Computed values

We ran optB88-vdW on CsCl-type AlPd and found that its formation energy per atom is -0.86 eV atom⁻¹. Experiment gives AlPd (phase not stated) a formation enthalpy of -180 kJ/mol.

We ran optB86b-vdW on Cr5Si3 (space group I4/mcm) and found that its spin moment at the Cr site is 0.00 μB and its spin moment at the Si site is 0.00 μB.

We ran rev-vdW-DF2 on rock-salt sodium iodide and found that its isotropic shear modulus is 9.81 GPa, its aggregate Young's modulus is 24.7 GPa, its ν_iso is 0.257, its elastic modulus C11 is 36.4 GPa, its elastic modulus C12 is 7.2 GPa and its elastic modulus C13 is 7.2 GPa. Experimentally, it has a shear modulus of 8.59 GPa, a Young's modulus of 22 GPa, a Poisson's ratio of 0.28 (single crystal, 300 K, isotropic average of handbook single-crystal elastic constants), a C11 of 30.25 GPa and a C12 of 9.12 GPa (300 K).

We ran r²SCAN on NaCl-type lutetium(III) nitride and found that its cohesive energy per atom is 6.58 eV atom⁻¹.

When MnB4 (manganese tetraboride) (space group P2_1/c) is calculated with RPBE, the volume is 7.3 Å³/atom. When MnB4 (C2/m) is measured, the volume is 7.33 Å³/atom (diffraction).

We ran revPBE+D3 on fluorite-type barium difluoride and found that its ε_s is 9.2. Measurements on it find a static permittivity of 7.32.

When chalcopyrite-type zinc germanium diphosphide is calculated with optB86b-vdW, the bulk modulus B is 78 GPa. Measurements on it find a bulk modulus of 79 GPa (energy-dispersive x-ray diffraction in a diamond anvil cell).

When TmNi2B2C (thulium nickel borocarbide) (space group I4/mmm) is calculated with rev-vdW-DF2, the formation energy per atom is -0.56 eV atom⁻¹.